First-principles data

crystal & space group & case & theory & remark & result & observed \\
\hline
RhF3 & R-3c & - & DFT (PBEsol) & doubtful & mean electronic relative permittivity 8.399; long-wavelength refractive index (mean over directions) 2.898 & - \\
SnSe & I4/m & - & r2SCAN meta-GGA & - & mean electronic relative permittivity 7.996; long-wavelength refractive index (mean over directions) 2.828 & SnSe (Pnma): electronic permittivity 16 (single crystal, along c, 295 K, far-infrared reflectance); SnSe (orthorhombic distorted rock salt, Pnma): refractive index 3.9 (300 K) \\
BeSe & P42/mnm & - & DFT (PBEsol) & - & mean electronic relative permittivity 5.863; long-wavelength refractive index (mean over directions) 2.421; birefringence (extraordinary less ordinary index) -0.030 & BeSe (F-43m): electronic permittivity 6.1 \\
KRbNa$_{2}$Cd$_{2}$Te$_{4}$ & C222, orthorhombic & - & DFT (PBEsol) & doubtful & mean electronic relative permittivity 6.452; long-wavelength refractive index (mean over directions) 2.540 & - \\
CdScAsS & R3m & - & r2SCAN meta-GGA & - & mean electronic relative permittivity 6.735; long-wavelength refractive index (mean over directions) 2.595 & - \\
Ca2Y2AgAuTe6 & Amm2 & -1% biaxial strain in the (001) plane & r2SCAN meta-GGA & doubtful & mean electronic relative permittivity 9.079; long-wavelength refractive index (mean over directions) 3.013 & - \\
Cu$_{4}$Zn$_{2}$Si$_{2}$Se$_{5}$S$_{3}$ & P1, triclinic & +2.25% shear deformation between [001] and [100] & r2SCAN meta-GGA & doubtful & mean electronic relative permittivity 7.441; long-wavelength refractive index (mean over directions) 2.728 & - \\
Fr2AgGaF6 & Fm-3m & - & DFT (PBEsol) & - & mean electronic relative permittivity 2.877; long-wavelength refractive index (mean over directions) 1.696; birefringence (extraordinary less ordinary index) 0.000 & - \\
CdZn$_{3}$Te$_{4}$ & P$\bar{4}$m2, tetragonal & -1.6% biaxial strain parallel to (001) & DFT (PBEsol) & doubtful & mean electronic relative permittivity 9.090; long-wavelength refractive index (mean over directions) 3.015 & - \\
Hf$_{2}$ZrSeS$_{5}$ & Cm, monoclinic & - & DFT (PBEsol) & doubtful & mean electronic relative permittivity 11.79; long-wavelength refractive index (mean over directions) 3.434 & - \\
KAlO$_{2}$ & I$\bar{4}$2d, tetragonal & - & r²SCAN+D3(BJ) & - & mean electronic relative permittivity 2.592; long-wavelength refractive index (mean over directions) 1.610; birefringence (extraordinary less ordinary index) -0.007 & KAlO2 (cubic, Fd-3m): refractive index 1.603 (single crystal, at 589 nm) \\
Ti$_{4}$Pd$_{3}$PtGe$_{4}$ & P$\bar{4}$3m, cubic & - & r2SCAN meta-GGA & doubtful & mean electronic relative permittivity 19.36; long-wavelength refractive index (mean over directions) 4.399 & - \\
GaBr2I & P63/mmc & -0.5% biaxial strain in the (11-20) plane & DFT (PBEsol) & doubtful & mean electronic relative permittivity 5.459; long-wavelength refractive index (mean over directions) 2.337 & - \\
BeZnTe$_{2}$ & Pmn2$_{1}$, orthorhombic & +2.4% strain applied along the [001] axis & r²SCAN+D3(BJ)-ATM & - & mean electronic relative permittivity 7.372; long-wavelength refractive index (mean over directions) 2.715 & - \\
TeO$_{3}$ & R$\bar{3}$c, rhombohedral & +1.6% biaxial strain parallel to (10$\bar{1}$0) & DFT (PBEsol) & doubtful & mean electronic relative permittivity 5.500; long-wavelength refractive index (mean over directions) 2.345 & - \\
NaYBi2O6 & R3 & on the lattice of NaScBi2O6 & AK13 & - & mean electronic relative permittivity 5.560; long-wavelength refractive index (mean over directions) 2.358 & - \\
Ga$_{2}$Te$_{5}$ & I4/m, tetragonal & - & r²SCAN+D4 & - & mean electronic relative permittivity 12.08; long-wavelength refractive index (mean over directions) 3.476 & - \\
wurtzite-derived Mg$_{2}$PN$_{3}$ & - & +2% biaxial strain parallel to (100) & DFT-LDA & - & mean electronic relative permittivity 4.245; long-wavelength refractive index (mean over directions) 2.060 & - \\
YCuSnSe$_{3}$ & Ama2, orthorhombic & - & DFT (PBEsol) & doubtful & mean electronic relative permittivity 12.97; long-wavelength refractive index (mean over directions) 3.601 & - \\
Rb$_{2}$ZrCl$_{2}$Br$_{4}$ & C2/m, monoclinic & uniaxial [010] strain of +2%, laterally clamped & r2SCAN meta-GGA & - & mean electronic relative permittivity 3.100; long-wavelength refractive index (mean over directions) 1.761 & - \\
Cs$_{2}$HfCl$_{6}$ & Fm$\bar{3}$m, cubic & - & r2SCAN meta-GGA & - & mean electronic relative permittivity 2.752; long-wavelength refractive index (mean over directions) 1.659; birefringence (extraordinary less ordinary index) 0.000 & - \\
Cs$_{2}$La$_{2}$ZnCdTe$_{6}$ & Amm2, orthorhombic & - & r2SCAN meta-GGA & - & mean electronic relative permittivity 5.625; long-wavelength refractive index (mean over directions) 2.372 & - \\
BaSr$_{3}$Mg$_{2}$Sb$_{4}$ & Cm, monoclinic & - & r2SCAN meta-GGA & - & mean electronic relative permittivity 8.359; long-wavelength refractive index (mean over directions) 2.891 & - \\
CsRbSn$_{2}$O$_{3}$ & R$\bar{3}$m, rhombohedral & - & DFT-LDA & doubtful & mean electronic relative permittivity 4.925; long-wavelength refractive index (mean over directions) 2.219 & - \\
NaTlSe$_{3}$ & Cm, monoclinic & - & DFT (PBEsol) & doubtful & mean electronic relative permittivity 15.50; long-wavelength refractive index (mean over directions) 3.937 & - \\
CaCu$_{2}$SiS$_{4}$ & I$\bar{4}$2m, tetragonal & - & HLE16 & - & mean electronic relative permittivity 4.807; long-wavelength refractive index (mean over directions) 2.192; birefringence (extraordinary less ordinary index) -0.080 & - \\
Be$_{2}$ZnHgS$_{4}$ & P$\bar{4}$2m, tetragonal & +0.5% biaxial strain parallel to (001) & AK13 & - & mean electronic relative permittivity 5.297; long-wavelength refractive index (mean over directions) 2.302; birefringence (extraordinary less ordinary index) 0.054 & - \\
Ag2LiRhH6 & P-3m1 & - & r²SCAN+D3(BJ)-ATM & - & mean electronic relative permittivity 4.722; long-wavelength refractive index (mean over directions) 2.173 & - \\
Al$_{5}$As$_{3}$Sb$_{2}$ & I$\bar{4}$m2, tetragonal & - & DFT (PBEsol) & doubtful & mean electronic relative permittivity 10.69; mean lattice thermal conductivity at 300 K 25.23 W/(m K); lattice thermal conductivity across the c axis at 300 K 29.78 W/(m K); mean lattice thermal conductivity at 300 K with a single isotope of each element 25.45 W/(m K); long-wavelength refractive index (mean over directions) 3.269 & - \\
LiAg$_{2}$SbS$_{4}$ & I$\bar{4}$, tetragonal & - & DFT (PBEsol) & doubtful & mean electronic relative permittivity 8.676; long-wavelength refractive index (mean over directions) 2.946 & - \\
RbO$_{2}$Cl & C2/c, monoclinic & - & GAM & - & mean electronic relative permittivity 2.244; long-wavelength refractive index (mean over directions) 1.498 & - \\
ScF3 & Pm-3m & - & r2SCAN meta-GGA & - & mean electronic relative permittivity 2.122; long-wavelength refractive index (mean over directions) 1.457; birefringence (extraordinary less ordinary index) 0.000 & refractive index 1.4 (single crystal, refractometry at 589 nm) \\